Calculated properties

## C15H11BrN2O (P-1)
HSE06 hybrid DFT results
computed least direct gap: 3.79 eV
computed band gap with spin-orbit coupling: 3.73 eV

## TaF5 (C2/m)
HSE06 hybrid DFT results
computed least direct gap: 7.83 eV
computed band gap with spin-orbit coupling: 7.80 eV
computed least direct gap with spin-orbit coupling: 7.80 eV

## cubic CsLiMoO4
HSE06 hybrid DFT results
computed least direct gap: 6.12 eV
computed band gap with spin-orbit coupling: 5.98 eV
experiment: optical gap 4.2 eV (single crystal, optical absorption edge)

## HfZrPd2Sn2 (Pm)
r2SCAN meta-GGA results
computed least direct gap: 0.52 eV
computed band gap with spin-orbit coupling: 0.50 eV

## CuIn5S8 thiospinel
r2SCAN meta-GGA results
computed least direct gap: 0.48 eV
experiment: CuIn5S8 (alloy, Fd-3m): smallest direct gap 1.62 eV (300 K, photoresponse edge of a surface barrier)

## Fr4ZnP2 (R-3m)
HSE06 hybrid DFT results
computed least direct gap: 1.41 eV
computed band gap with spin-orbit coupling: 1.02 eV
computed least direct gap with spin-orbit coupling: 1.34 eV

## C7H7NO6Zn (C2/c)
HSE06 hybrid DFT results
computed least direct gap: 4.82 eV
computed band gap with spin-orbit coupling: 4.79 eV

## C10H12Br10S8 (P-1)
HSE06 hybrid DFT results
computed least direct gap: 2.11 eV
computed band gap with spin-orbit coupling: 2.05 eV

## C34H22N2S6 (P-1)
HSE06 hybrid DFT results
computed least direct gap: 1.09 eV
computed band gap with spin-orbit coupling: 0.92 eV

## La3CrTi3O12 (P1)
r²SCAN+U results
computed least direct gap: 2.18 eV

## Sr2FeNbO6 (P4/mmm)
HSE06 hybrid DFT results
computed least direct gap: 3.21 eV

## Li3PdNp2S6 (C2/m)
HSE06 hybrid DFT results
computed least direct gap: 1.45 eV

## K2Y4Cu4S9 (C2/m)
r2SCAN meta-GGA results
computed least direct gap: 1.20 eV

## rutile-type PdF2
HSE06 hybrid DFT results
computed least direct gap: 3.23 eV

## K2CdCr2O8·2H2O (P-1)
HSE06 hybrid DFT results
computed least direct gap: 4.30 eV
computed band gap with spin-orbit coupling: 4.13 eV

## CeCl3·7H2O (P-1)
HSE06 hybrid DFT results
computed least direct gap: 4.76 eV

## TeSe (P2_12_12_1)
HSE06 hybrid DFT results
computed least direct gap: 1.52 eV
computed band gap with spin-orbit coupling: 1.20 eV
computed least direct gap with spin-orbit coupling: 1.45 eV
experiment: Se0.5Te0.5 (alloy, P3121): optical gap 0.75 eV (approximate, nominal composition, optical absorption)

## AuSnAsTe3 (P2_1/m)
HSE06 hybrid DFT results
computed least direct gap: 0.86 eV
computed band gap with spin-orbit coupling: 0.55 eV
computed least direct gap with spin-orbit coupling: 0.76 eV

## Cs2TcF6 (P-3m1)
HSE06 hybrid DFT results
computed least direct gap: 4.50 eV

## Cs2CoPd2S4 (Fmmm)
HSE06 hybrid DFT results
computed least direct gap: 2.11 eV

## SrIn2O4 (Fd-3m)
HSE06 hybrid DFT results
computed least direct gap: 3.30 eV
computed band gap with spin-orbit coupling: 3.29 eV
experiment: SrIn2O4 (orthorhombic, Pnma): band gap 3.8 eV (powder, UV-vis diffuse reflectance); SrIn2O4 (tunnel structure, Pnma): band gap 3.6 eV

## PuTaN3 (Pnma)
r2SCAN meta-GGA results
computed least direct gap: 0.70 eV
computed band gap with spin-orbit coupling: 0.70 eV

## Ra3Mo2O6N2 (R-3m)
r2SCAN meta-GGA results
computed least direct gap: 3.64 eV
computed band gap with spin-orbit coupling: 3.49 eV

## FrBrF4 (Immm)
r2SCAN meta-GGA results
computed least direct gap: 3.85 eV
computed band gap with spin-orbit coupling: 3.82 eV
computed least direct gap with spin-orbit coupling: 3.82 eV